At the Boltzmann equation in r2SCAN level, AgCuCdSiS4 (I-4) shows a relative coherence contribution to the lattice thermal conductivity at 300 K (BTE, r2SCAN) of 7.75 %, a highest-to-lowest directional ratio of lattice thermal conductivity κl at 300 K obtained by solving the BTE with r2SCAN force constants of 1.39, a minimum over directions of the lattice thermal conductivity κl at 300 K from r2SCAN Boltzmann transport of 1.28 W/(m K), a mean relative spectral width of the phonon modes at 300 K from Boltzmann transport theory at the r²SCAN level of 4.14 % and a BTE-calculated mean phonon thermal conductivity κph at 300 K using the r²SCAN functional of 1.61 W/(m K).
According to isotropic Eliashberg theory in r2SCAN, scandium hafnium nitride (ScHf5N5) (C2/m) has a r2SCAN superconducting transition temperature from isotropic Eliashberg theory of 2.0 K.
According to r2SCAN+rVV10, copper titanium telluride (Cu4TiTe4) (P-43m) has a mean atomic volume of 23.4 Å³/atom.
At the Meep, on r2SCAN with the gap of HSE06 level, bismuth ruthenium oxide (BiRuO4) (C2/c) shows an extinction ratio of the wire grid at 248 nm of 18.9 dB and a WGP transmission T (λ = 248 nm) of 51 %.
At the r2SCAN+rVV10 level, a (100) slab of strontium yttrium copper sulfide (SrYCuS3) (Pnma) shows a surface energy σ of 0.90 J/m^2.
At the hybrid DFT (HSE06) level, wurtzite CdO (P63mc) shows a theoretical minimum direct band gap of 1.11 eV. As measured, CdO (rock salt, Fm-3m) has a smallest direct gap of 2.3 eV.
At the Boltzmann equation in r2SCAN level, SrGd2O4 (Pnma) (remark: without scattering by spins) shows a highest-to-lowest directional ratio of lattice thermal conductivity κl at 300 K obtained by solving the BTE with r2SCAN force constants of 2.44, a minimum over directions of the lattice thermal conductivity κl at 300 K from r2SCAN Boltzmann transport of 2.06 W/(m K) and an isotropic average of the lattice thermal conductivity at 300 K at the r2SCAN level of 3.08 W/(m K).
According to r2SCANh, foordite (SnNb2O6) has a theoretical minimum direct band gap of 2.65 eV, a bandgap calculated with spin–orbit coupling (SOC) of 2.52 eV, a ρ of 5.72 g/cm^3 and an energy relative to competing phases of -23 meV per atom. When it is measured, the band gap is 2.4 eV.
At the DFT (r2SCAN) level, YAgO2 (P63/mmc) shows a κph,a (300 K, r2SCAN BTE) of 14.86 W/(m K), a b-axis lattice thermal conductivity at 300 K from the Boltzmann transport equation with r2SCAN of 14.86 W/(m K), a lattice thermal conductivity along [001] at 300 K obtained by solving the BTE with r2SCAN force constants of 26.52 W/(m K), a cutoff MFP giving half of the total lattice thermal conductivity at 300 K by the BTE with the r2SCAN meta-GGA of 88.5 nm, a direction-averaged phonon thermal conductivity of the isotopically pure crystal at 300 K from the Boltzmann transport equation with r2SCAN of 18.94 W/(m K) and a 4-phonon to total scattering rate ratio for heat-carrying modes (phonon BTE, r2SCAN, 300 K) of 18.5 %.
At the DFT (r2SCAN) level, WMnB2 (Amm2) shows a largest atom-resolved magnetic moment of 2.60 Bohr magnetons, a magnetization of 0.00 T, an absolute spin polarisation at the Fermi level of 0.00 % and an energy advantage of parallel spin alignment over the best alternative arrangement of -53 meV per magnetic atom.
According to DFT (r2SCAN), manganese tantalum selenide (Mn2TaSe6) (C2/m) has a ΔEf of -0.68 eV/atom.
At the hybrid DFT (HSE06) level, Ag2MgSiSe3S (Pc) (temperature: 300) shows a lattice thermal cond. κ_latt ∥ c (T = 300 K, HSE06, Boltzmann eq.) of 0.73 W/(m K).
According to DFT (r2SCAN), low cristobalite (SiO2) has a magnetization M of 0.00 μB/atom.
At the G0W0@r2SCAN level, magnesium zinc arsenide (Mg2ZnAs2) (P3m1) (start: r²SCAN) shows a lowest direct r2SCAN+G0W0 bandgap of 1.63 eV and an energy difference between the lowest direct and fundamental quasiparticle gaps (G₀W₀, r²SCAN starting point) of 0.23 eV.
At the DFT (r2SCAN) level, strontium rhodium arsenide (SrRh5As2) (Immm) shows a ρ of 9.27 g/cm^3, an energy relative to competing phases of 28 meV per atom, a cohesion energy of 4.90 eV/atom and a DOS at the Fermi level of 0.51 per eV per atom.
According to DD-r2SCANH with spin-orbit coupling, strontium zinc oxide (SrZn2O3) (Immm) has a theoretical E_gap of 4.00 eV.
According to r2SCAN, for the best-conducting or the mean polarisation, the Fe-Pd compound Fe3Pd8 (I4/mmm) has an Epl of the lowest plasmon mode (best-conducting or average polarization) of 8.14 eV.
According to hybrid DFT (HSE06), rhombohedral Sb2Se3 has a theoretical minimum direct band gap of 0.33 eV. As measured, Sb2Se3 (phase not stated) has a smallest direct gap of 1.17 eV (polycrystal, stoichiometric).
At the DFT (r2SCAN) level, BaZnPF (P4/nmm) shows a κph,a (300 K, r2SCAN BTE) of 5.33 W/(m K), a b-axis lattice thermal conductivity at 300 K from the Boltzmann transport equation with r2SCAN of 5.33 W/(m K), a lattice thermal conductivity along [001] at 300 K obtained by solving the BTE with r2SCAN force constants of 3.77 W/(m K), a cutoff MFP giving half of the total lattice thermal conductivity at 300 K by the BTE with the r2SCAN meta-GGA of 29.7 nm, a direction-averaged phonon thermal conductivity of the isotopically pure crystal at 300 K from the Boltzmann transport equation with r2SCAN of 4.87 W/(m K) and a 4-phonon to total scattering rate ratio for heat-carrying modes (phonon BTE, r2SCAN, 300 K) of 7.0 %.
At the DFT (r2SCAN) level, ZnIn2SnP4 (I-4) shows a r2SCAN electronic dielectric constant of 10.15.
At the r2SCANh level, cadmium beryllium selenide (CdBeSe2) (Pna21) shows a theoretical minimum direct band gap of 2.95 eV, a ρ of 5.24 g/cm^3 and an energy relative to competing phases of 27 meV per atom.
According to Boltzmann equation in r2SCAN, with W's mass set to 127.6, indium tungsten oxide (In6WO12) (R-3) (temperature: 300, mass of: W, mass: 127.6) has a r2SCAN Boltzmann-transport lattice thermal conductivity κ_lat at 300 K, averaged over x, y and z, with the mass of one element artificially changed of 3.41 W/(m K), a maximum directional κL at 300 K from the r2SCAN phonon Boltzmann transport equation with one element's mass modified of 4.06 W/(m K), a r2SCAN BTE phonon thermal conductivity κph in the direction of poorest heat conduction at 300 K, with one element assigned a different mass of 3.08 W/(m K), a ratio of maximum to minimum directional lattice thermal conductivity at 300 K from the Boltzmann transport equation with r2SCAN and an altered atomic mass for one element of 1.32, an isotopically pure average lattice thermal conductivity at 300 K (r2SCAN, BTE, one element's mass changed) of 3.41 W/(m K) and a r²SCAN BTE mode-averaged phonon linewidth normalized by frequency at 300 K with mass substitution on one element of 4.00 %.
At the r2SCAN+U, with HSE06's ε∞ level, Cr5O12 (Pbcn) shows a total (electronic + ionic) dielectric constant of 8.4.
According to DFT (r2SCAN), tetragonal SrHfO3 (I4/mcm) has a ρ of 7.63 g/cm^3, an energy relative to competing phases of 7 meV per atom and a cohesion energy of 6.98 eV/atom. When SrHfO3 (orthorhombic perovskite, Pnma) is measured, the density is 7.6 g/cm³.
According to r2SCANh, zinc indium aluminum oxide (ZnInAlO4) (Cmcm) has a total (electronic + ionic) dielectric constant of 11.3.
At the r2SCAN+rVV10 level, mercury zinc selenide (HgZn3Se4) (Pmn21) shows a magnetization M of 0.00 μB/atom.
According to r2SCAN+rVV10, Ni4Sb3Te5 (R3) has a ρ of 8.10 g/cm^3, an energy relative to competing phases of 51 meV per atom, a cohesion energy of 3.56 eV/atom and a DOS at the Fermi level of 0.51 per eV per atom.
According to hybrid DFT (HSE06), BaZnGeSe4 (Ama2) has a theoretical minimum direct band gap of 2.63 eV and a bandgap calculated with spin–orbit coupling (SOC) of 2.29 eV. Experimentally, it has a band gap of 2.46 eV (powder).
At the DD-RSH-CAM with spin-orbit coupling level, SrGa2Te4 (Cccm) shows a theoretical smallest vertical gap relative to the band gap Eg, both from DD-RSH-CAM of 0.30 eV.
At the Boltzmann equation in r2SCAN, with K's mass set to 85.5 level, potassium neodymium oxide (KNdO2) (R-3m) (temperature: 300, mass of: K, mass: 85.5) shows a r2SCAN Boltzmann-transport lattice thermal conductivity κ_lat at 300 K, averaged over x, y and z, with the mass of one element artificially changed of 6.25 W/(m K), a maximum directional κL at 300 K from the r2SCAN phonon Boltzmann transport equation with one element's mass modified of 7.69 W/(m K), a r2SCAN BTE phonon thermal conductivity κph in the direction of poorest heat conduction at 300 K, with one element assigned a different mass of 3.37 W/(m K), a ratio of maximum to minimum directional lattice thermal conductivity at 300 K from the Boltzmann transport equation with r2SCAN and an altered atomic mass for one element of 2.28, an isotopically pure average lattice thermal conductivity at 300 K (r2SCAN, BTE, one element's mass changed) of 6.38 W/(m K) and a r²SCAN BTE mode-averaged phonon linewidth normalized by frequency at 300 K with mass substitution on one element of 2.28 %.
According to r2SCAN+rVV10, calcium aluminum oxide (CaAl2O4) (P21/m) has a mean atomic volume of 10.2 Å³/atom. Experiment gives CaAl2O4 (P21/c) a volume of 12.73 Å³/atom (diffraction).
At the r2SCAN+D4 level, Ti3Se2S4 (C2/m) shows a bulk modulus B of 36 GPa.